V8Re [I4/mmm] by HSE12s → density of states within about 0.2 eV of the Fermi energy 1.016 states/eV per atom
Cu<sub>3</sub>Se<sub>2</sub> [R32], under biaxial strain of +2.4% in the (0001) plane by r²SCAN → atomic volume 17.1 Å3/atom; vs experimental value: unstrained Cu3Se2 (P-421m): volume 17.54 Å³/atom (diffraction)
TiIr<sub>2</sub>Ga [I4/mmm] by MS1 (remark: doubtful: it includes the strain energy of another functional's geometry) → enthalpy of formation -0.85 eV/atom
SrIrNi [Imma], uniaxially strained by -0.8% along [100] by HSE → density of states within about 0.2 eV of the Fermi energy 0.443 states/eV per atom, energy relative to the unstrained structure 0.581 meV per atom, uniaxial stress (+ tensile, − compressive) -1.294 GPa